Task: estimate the WC result for ordered Mg$_{0.5}$Zn$_{0.5}$O (Pmmn) (+1.5% equibiaxial strain in (100), other strain components zero).
Answer: calculated E$_{gap}$ 2.22 eV
Experimentally, Mg0.5Zn0.5O (alloy, P63mc) has a band gap of 4.5 eV (film).

Task: estimate the HSE06 result for ordered Si$_{0.5}$Sn$_{0.5}$ (Imm2) (-1.5% uniaxial strain parallel to [001]).
Answer: calculated E$_{gap}$ 0.37 eV

Q: What does optB86b-vdW give for S$_2$Se$_4$SnZr$_2$ (C2)?
A: The calculated E$_{gap}$ is 0.00 eV.

Task: estimate the HSE06 result for C$_5$Nb$_2$Si$_2$Zr (R3m).
Answer: calculated E$_{gap}$ 0.00 eV

Task: estimate the HSE06 result for Br$_6$Cs$_2$GaNa (Fm-3m) (with the lattice vectors of Cs$_2$NaInBr$_6$).
Answer: calculated E$_{gap}$ 2.69 eV

Q: What does evGW0@PBEsol give for tetragonal KN$_3$ (-2% uniaxial strain parallel to [100])?
A: The calculated E$_{gap}$ is 7.41 eV.

Task: estimate the HSE06 result for Ge$_2$NbSb$_2$Zr (P4mm) ((001) biaxial strain, ε = -2%).
Answer: calculated E$_{gap}$ 0.00 eV

Q: What does HISS give for AlAs$_4$GaMgSn (I-4) (at 3 GPa)?
A: The calculated E$_{gap}$ is 2.26 eV.

Q: What does HISS give for Pt$_4$Zn (I4/m)?
A: The calculated E$_{gap}$ is 0.00 eV.

Q: What does LDA give for KLa$_2$NbO$_6$ (C2/m)?
A: The calculated E$_{gap}$ is 3.73 eV.

Q: What does LDA+SOC give for Al$_5$AsP$_2$Sb$_2$ (R3m) (-3% equibiaxial strain in (0001), other strain components zero)?
A: The calculated E$_{gap}$ is 0.00 eV.

Task: estimate the HISS result for Nb (Pm-3n).
Answer: calculated E$_{gap}$ 0.00 eV
In experiments on Nb (Im-3m), the band gap is 0 eV (a metal, no gap).